{"compound": "CoPTe", "space_group": "Pca2₁", "method": "r²SCAN", "mean atomic volume [Å3/atom]": 17}
{"compound": "MgPd₆Sn", "space_group": "P4/mmm", "method": "r²SCAN", "mean atomic volume [Å3/atom]": 16}
{"compound": "Ba₃AgAu₂", "space_group": "Cmmm", "method": "r²SCAN", "mean atomic volume [Å3/atom]": 32}
{"compound": "Ti₄ZnSi₇", "space_group": "I-4m2", "method": "r²SCAN", "mean atomic volume [Å3/atom]": 14}
{"compound": "Ca₂La₂Rh₃", "space_group": "R-3m", "method": "r²SCAN", "mean atomic volume [Å3/atom]": 24}
{"compound": "ScHf2AuN", "space_group": "P4/mmm", "method": "r²SCAN", "mean atomic volume [Å3/atom]": 17}
{"compound": "CaIrGe₂", "space_group": "Cmcm", "method": "r²SCAN", "mean atomic volume [Å3/atom]": 20}
{"compound": "Cu₂ZnSiTe₂S₂", "space_group": "Fmm2", "method": "r²SCAN", "mean atomic volume [Å3/atom]": 22}
{"compound": "Pd₂Pt₅B₂", "space_group": "P-1", "method": "r²SCAN", "mean atomic volume [Å3/atom]": 14}
{"compound": "C2H9N2O5PTi", "space_group": "P21/c", "method": "r2SCAN+U+rVV10", "mean atomic volume [Å3/atom]": 8, "lab value": "volume = 8.30 Å³/atom (150 K, diffraction)"}
{"compound": "Rb₂Pb₂AsP", "space_group": "P3m1", "method": "r2SCAN+rVV10", "mean atomic volume [Å3/atom]": 34}
{"compound": "CaAgAl₆", "space_group": "P4/mmm", "method": "r²SCAN", "mean atomic volume [Å3/atom]": 20}
{"compound": "Sr2NiGe3", "space_group": "Fmmm", "method": "r²SCAN", "mean atomic volume [Å3/atom]": 24}
{"compound": "Cs2Rb2TeSe", "space_group": "P4mm", "method": "r2SCAN+rVV10", "mean atomic volume [Å3/atom]": 50}
{"compound": "Mg₃Mn₂Si₄O₁₄", "space_group": "C2/c", "method": "r2SCAN+U", "mean atomic volume [Å3/atom]": 11}
{"compound": "KScSn₂Br₈", "space_group": "P2/m", "method": "r2SCAN+rVV10", "mean atomic volume [Å3/atom]": 33}